| Formula | Symmetry | Case | Functional | Remark | Ionization potential (IP) [eV] | measured |
|---|---|---|---|---|---|---|
| Ruddlesden-Popper Rb3Cd2Cl7 (001) surface | - | film thickness 13.1 Å | vdW-DF3-opt1 | - | 6.09 | - |
| NaAgN2O4 (100) surface | No. 43 | film thickness 9.6 Å | mTASK | - | 5.28 | - |
| Ga3B2NP4 (11-20) surface | No. 160 | film thickness 3.4 Å | r2SCAN+SOC | - | 5.89 | - |
| MoNCl3 | P-1 | sheet, 1 layer | r2SCAN+rVV10 | - | 8.03 | - |
| Rb2NaRhBr6 (11-20) surface | No. 164 | film thickness 11.0 Å | HSE12s | - | 7.07 | - |
| rhombohedral CrCl3 | No. 148 | two-dimensional crystal, layer count 2 | vdW-DF-cx | - | 6.60 | - |
| Li2HfBr6 | P-31m | sheet, 2 layers | HSE06+D3 | - | 8.08 | - |
| AcHO2 | P21 | (100) surface, 4.2 Å film | MS2 | - | 4.64 | - |
| rhombohedral As | - | two-dimensional crystal, 1L | HSE06+D3(BJ) | - | 5.90 | - |
| LiTl2TiCl6 (10-10) surface | No. 164 | film thickness 11.9 Å | DFT (r2SCAN) | - | 4.71 | - |
| Li2TeF6 (10-10) surface | No. 162 | film thickness 13.1 Å | DFT (PBEsol) | - | 6.42 | - |
| Cd3HgZnS5 | R3m | (11-20) surface, 6.1 Å film | hybrid DFT (HSE06) | - | 6.39 | - |
| SrRuNiO6 (11-20) surface | No. 149 | film thickness 10.0 Å | DFT (PBEsol) | doubtful | 5.90 | - |
| Al2S2Se | No. 12 | two-dimensional crystal, layer count 2 | rVV10 | - | 5.98 | - |
| AgInGeO4 (100) surface | No. 82 | film thickness 5.4 Å | DFT (r2SCAN) | - | 6.94 | - |
| Hf2ZrS4Se2 | No. 5 | two-dimensional crystal, 1L | HSEsol | - | 6.69 | - |
| SrH4N2 (001) surface | No. 141 | film thickness 10.9 Å | DFT (r2SCAN) | - | 4.03 | - |
| InGa2Al3P6 | C2 | (100) surface, 5.9 Å film | DFT-LDA | - | 5.74 | - |
| MoSeTe | P63mc | sheet, 2 layers | r2SCAN+D3(BJ) | doubtful | 4.26 | - |
| SrO (10-11) surface | No. 194 | film thickness 9.0 Å | rMS-RPBEl | - | 4.18 | - |
| AgSbS (100) surface | No. 62 | film thickness 6.2 Å | hybrid DFT (HSE06) | - | 5.17 | - |
| AgZnGaSe3 (010) surface | No. 8 | film thickness 10.0 Å | N12-SX | doubtful: this k-mesh is coarse for a metal | 5.99 | - |
| SnSe | P21/m | sheet, 2 layers | EV93 | doubtful: the cells may differ in a second way, such as a distortion that only some of them made, so their differences needn't come from the stated change | 4.00 | SnSe (orthorhombic (GeS-type, Pnma)): ionisation energy = 4.92 eV ((100) face, XPS secondary cut-off) |
| Y2Sc5N7 | C2/m | (100) surface, 10.2 Å film | hybrid DFT (HSE06) | - | 3.32 | - |